Q: What does DFT-r2SCAN give for GaO3Si [P1]?
A: The modulus of elasticity in shear is 24 GPa and the E-modulus is 59 GPa.

Q: What does Boltzmann equation in the hybrid HSE06 give for O6PdSrTe [P312]?
A: The relative coherence contribution to the lattice thermal conductivity at 300 K (BTE, HSE06) is 1.38 %, the κ_ph anisotropy ratio (max/min, 300 K, HSE06-BTE) is 2.99, the κ_L along the lowest-κ_L direction (HSE06, 300 K) is 4.84 W/m-K, the mean ratio of phonon linewidth to phonon frequency at 300 K from the Boltzmann equation with HSE06 force constants is 0.69 % and the orientationally averaged κ_ph at T = 300 K from the BTE with HSE06 force constants is 11.25 W/m-K.

Q: What does r2SCAN+U give for O24ScV15 [P1]?
A: The max. atomic moment is 1.50 μ_B, the spontaneous magnetization is 0.00 T and the ferromagnetic stabilization energy relative to the lowest competing magnetic order is -12 meV per magnetic atom.

Q: What does DD-RSH-CAM with spin-orbit coupling give for BeTe4Zn3 [I-42m]?
A: The theoretical difference between the lowest direct and fundamental band gaps (E_dir − E_g) in DD-RSH-CAM is 0.00 eV.

Q: What does r2SCAN+rVV10 give for skippenite (Bi2Se2Te) [R-3m]?
A: The magnetic moment per atom is 0.0 μB per atom.

Q: What does r2SCAN+rVV10 give for ordered In0.2Al0.8Sb [Imm2]?
A: The theoretical band gap is 1.3 eV.

Q: What does DFT-r2SCAN give for CaLi2O4Si [I-42m]?
A: The maximum directional lattice thermal conductivity at 300 K from the Boltzmann transport equation with r2SCAN is 8.87 W/m-K.

Task: estimate the DFT-r2SCAN result for BeCaP [P63/mmc].
Answer: volume 17 Å^3/atom

Q: What does r2SCAN+rVV10 give for N6WZr3 [Cmc21]?
A: The compression modulus is 195 GPa.

Task: estimate the DFT-HSE06 result for trirutile O6Sb2Zn.
Answer: theoretical minimum direct band gap 2.77 eV and theoretical electronic band gap E_g with SOC included 2.77 eV
In the lab, it shows an optical gap of 3.38 eV (the weak onset of a forbidden direct transition, at an unstated temperature, from a Tauc plot, on a single crystal) and a band gap of 3.35 eV (powder, UV-vis diffuse reflectance).

Q: What does DFT-HSE06 give for zircon-type O4ScV [I41/amd]?
A: The a-axis lattice thermal conductivity at 300 K (BTE, HSE06) is 3.54 W/m-K, the lattice thermal conductivity κ_b at 300 K from HSE06 BTE calculations is 3.54 W/m-K, the phonon thermal conductivity along c at 300 K from Boltzmann transport calculations with the HSE06 hybrid functional is 3.49 W/m-K, the mean free path above which phonons carry half of the heat at 300 K (Boltzmann transport, HSE06) is 2.6 nm, the mean lattice contribution to the thermal conductivity at 300 K with all elements monoisotopic (Boltzmann equation, HSE06) is 3.52 W/m-K and the 4-phonon scattering normalised by total scattering for heat-transporting modes at 300 K (phonon Boltzmann equation, HSE06 hybrid DFT) is 16.1 %.

Task: estimate the DFT-r2SCAN result for a (001) slab of N5O2Zr5 [C2/m].
Answer: surface energy σ 1.5 J/m²

Task: estimate the DFT-r2SCAN result for CuGe2Hf2 [C2/m].
Answer: smallest zone-centre mode Grüneisen parameter γ_i (ω > 50 cm⁻¹) 1.48, −∂ln ω/∂ln V of the highest-frequency phonon at Γ 1.93, pressure coefficient of the highest zone-center phonon frequency 3.52 cm⁻¹ per GPa, highest Γ-point phonon frequency without LO–TO splitting 269 cm^-1, pressure coefficient of the highest-frequency Raman mode 3.52 cm⁻¹ per GPa and bulk modulus under hydrostatic pressure 148 GPa

Task: estimate the r2SCAN, with independent particles result for MgNi2O5 [Cmcm].
Answer: film extinction coefficient at 193 nm 0.44, refractive index n of the film at 193 nm 1.42 and absorber thickness for OD = 3 at λ = 193 nm 242 nm

Task: estimate the rev-vdW-DF2 result for NdO6Pa2 [P-3m1].
Answer: mass per unit volume 9.48 g/cm³, E_compound − E_competing phases 6 meV/atom and DOS at E_F 0.72 per eV per atom

Task: estimate the DFT-r2SCAN result for Ag3Sb [Pmmn].
Answer: signed spin polarisation of the current (majority +, minority −) 0.00 %, lowest Drude plasma frequency in any crystal direction 3.02 eV, intraband plasma frequency maximised over crystal directions 3.64 eV, resistivity–MFP product 30.3 10⁻¹⁶ Ω m², resistivity times electron mean free path along the axis where the product is smallest 24.4 10⁻¹⁶ Ω m² and resistivity scaling figure of merit ρ_0 × λ (worst axis) 37.3 10⁻¹⁶ Ω m²

Q: What does r2SCAN+rVV10 give for a (001) slab of Hf2N4Zr [Pnma]?
A: The surface energy σ is 1.8 J/m².

Q: What does DFT-r2SCAN give for Te2Y3 [R-3m] (remark: the magnetic order is undecided)?
A: The max. atomic moment is 0.16 μ_B, the spontaneous magnetization is 0.00 T, the modulus of the electron spin polarization P(E_F) is 0.00 % and the ferromagnetic stabilization energy relative to the lowest competing magnetic order is 0.0 meV per magnetic atom.

Task: estimate the DFT-HSE06 result for rock-salt PbTe [Fm-3m] (carriers: electrons).
Answer: HSE06 electron effective mass along the lightest direction 0.05 m0, m_e* (HSE06, heaviest direction) 0.05 m0, assured conduction-band density of states effective mass at the HSE06 level 0.14 m0, n-type Fermi surface complexity factor N_v*K* from HSE06 5.3, assured electron complexity factor (HSE06) 5.3 and smallest HSE06-calculated vertical energy difference between the electron band and the next band near the CB edge 1.33 eV

Q: What does r2SCAN+rVV10 give for the (213) surface of In5Bi3 [I4/mcm]?
A: The surface energy σ is 0.5 J/m².

Q: What does r2SCAN, over all directions give for MoN3Y [C2/c]?
A: The effective mass of electrons is 1.64 m0.

Q: What does a device simulation on DFT inputs give for Br5Ca4Sb [C2/m] (wavelength: 355, thickness: 2000, diameter: 80, bias: 5, gap: HSE06, bands: semilocal, electron mobility: 5, hole mobility: 2.6, permittivity: 10) (remark: with an input set by hand)?
A: The photodiode electron mobility μ_n is 5.0 cm²/Vs and the μ_p in the photodiode is 2.6 cm²/Vs.

Q: What does DFT-r2SCAN give for orthorhombic YF3 [Pnma]?
A: The lattice thermal conductivity along the a axis at 300 K from the Boltzmann transport equation with r2SCAN is 4.99 W/m-K, the r2SCAN lattice thermal conductivity κ_L in the b direction at 300 K from the phonon Boltzmann equation is 4.96 W/m-K, the lattice thermal conductivity along [001] at 300 K obtained by solving the BTE with r2SCAN force constants is 3.18 W/m-K, the cutoff MFP giving half of the total lattice thermal conductivity at 300 K by the BTE with the r2SCAN meta-GGA is 11.5 nm, the directionally averaged lattice thermal conductivity κ_l at 300 K for a monoisotopic composition (Peierls–Boltzmann equation, r2SCAN) is 4.38 W/m-K and the 4ph share of heat-carrying phonon scattering at T = 300 K in r2SCAN is 6.45 %.

Q: What does r2SCAN+rVV10 give for a (110) slab of La2PbS4 [I-42d]?
A: The surface energy σ is 0.8 J/m².